DFT results

When Cd2ZnS2Se (space group P3m1) (at 1.5 GPa) is calculated with PET-MAD-S 1.6 (machine-learned potential) (remark: without LO-TO splitting), the highest phonon wavenumber at q = 0 (without LO–TO splitting) is 314 cm^-1.
We ran SevenNet-l3i5 (machine-learned potential) on orthorhombic SrNiPb2 (space group Cmcm, orthorhombic) (remark: without LO-TO splitting) and found that its highest phonon wavenumber at q = 0 (without LO–TO splitting) is 184 cm^-1.
We ran DFT-LDA on cubic Mn3Si (space group Fm-3m, cubic) (+1% isotropic strain within the (001) plane) and found that its net magnetization is 0.34 μ_B/atom.
We ran r2SCAN+D3(BJ) on trigonal Ga5Al3Se5S3 (space group P3m1, trigonal) (uniaxially strained by +1.5% along [1-100]) and found that its strain energy per atom is 1.538 meV atom⁻¹ and its applied uniaxial stress (σ > 0 for tension) is 1.489 GPa.
We ran TM on NiIr2Si2 (space group P-3m1) and found that its calculated band-gap energy is 0.00 eV.
We ran HSE06 hybrid DFT on tetragonal ZnPb4SSe4 (space group I4/m, tetragonal) and found that its calculated band-gap energy is 1.21 eV.
We ran PBEsol+DMFT on monoclinic Mo2WAl3O12 (space group C2/m, monoclinic) and found that its highest long-lived on-site d-electron moment in the paramagnetic (PM) phase is 0.307 μB, its largest instantaneous d-electron local moment is 1.580 μB and its quasiparticle mass renormalization is 1.480.
We ran r2SCAN meta-GGA on HfCuGa (space group P-62m) and found that its single-crystal elastic constant C33 is 213.3 GPa, its single-crystal elastic constant C44 is 106.4 GPa, its Hill-averaged Poisson ratio is 0.254, its longitudinal sound speed in the polycrystalline material is 4.862 km/s, its transverse sound velocity v_t of the polycrystalline aggregate is 2.791 km/s and its Θ_D (elastic) is 368.0 K.
When cubic MgMnF6 (space group Fm-3m, cubic) (moments aligned ↑↑↓↓) is calculated with HSE12, the net magnetization is 0.00 μ_B/atom.
We ran MACE-MPA-0 (machine-learned potential) on tetragonal ordered Au2Te0.5Se2.5 (space group I4/m, tetragonal) and found that its enthalpy of formation is 0.04 eV/atom.
We ran MACE-MPA-0 (machine-learned potential) on rhombohedral ZnAlPSe (space group R3m, rhombohedral) and found that its enthalpy of formation is -0.65 eV/atom.
When W2CoPt2Ni (space group P4mm) (on the lattice of Fe2CoPt2Ni) is calculated with HSE06 hybrid DFT, the net magnetization is 0.42 μ_B/atom.
When BaGe2 (space group P6/mmm) is calculated with rMS-RPBEl, the V/N is 28.8 Å3/atom. Experimentally, BaGe2 (I41/amd) has a volume of 27.93 Å³/atom (diffraction).
When PdAl6 (space group P4/mmm) is calculated with DFT (PBEsol), the calculated band-gap energy is 0.00 eV.
When cubic As4SnS8 (space group F-43m, cubic) (pressurized to 4.5 GPa) is calculated with r2SCAN meta-GGA (remark: doubtful), the conduction-band effective mass is 0.36 m₀.
When tetragonal ScCr2Ge2 (space group I4/mmm, tetragonal) is calculated with PET-OMat-S (machine-learned potential), the V/N is 15.9 Å3/atom.
When rhombohedral Mg2RuFeO6 (space group R3, rhombohedral) (R3-ordered, unlike-pair fraction 54%) is calculated with DFT (PBEsol) (remark: doubtful), the V/N is 10.2 Å3/atom.
When trigonal HfNbSi2C4 (space group P3m1, trigonal) is calculated with r2SCAN-L, the enthalpy of formation is -0.09 eV/atom.
We ran mBEEF on Ba2ZrS2Te2 (space group I4/mmm) (+3% uniaxial strain along [001], other dimensions held) and found that its calculated band-gap energy is 0.52 eV.
When monoclinic H2V2O5 (space group C2/m, monoclinic) (+2.4% isotropic strain within the (001) plane) is calculated with PET-OMat-S (machine-learned potential), the V/N is 10.5 Å3/atom.
When orthorhombic Ga2Al2AsSb3 (space group Pmm2, orthorhombic) (chemically ordered, Pm) is calculated with r2SCAN meta-GGA, the V/N is 27.5 Å3/atom.
When tetragonal Lu2FeGaC (space group P4/mmm, tetragonal) is calculated with PBEsol+DMFT, the highest long-lived on-site d-electron moment in the paramagnetic (PM) phase is 0.572 μB, the largest instantaneous d-electron local moment is 1.866 μB and the quasiparticle mass renormalization is 1.488.
We ran r2SCAN meta-GGA on monoclinic RuAsSe (space group P21, monoclinic) (+2% isotropic strain within the (001) plane) and found that its strain energy per atom is 14.16 meV atom⁻¹ and its average in-plane stress (σ_xx + σ_yy)/2 (tensile > 0) is 6.271 GPa.
When Na2Rb2TeSe (space group Imma) is calculated with vdW-DF (remark: doubtful: it includes the strain energy of another functional's geometry), the enthalpy of formation is -1.14 eV/atom.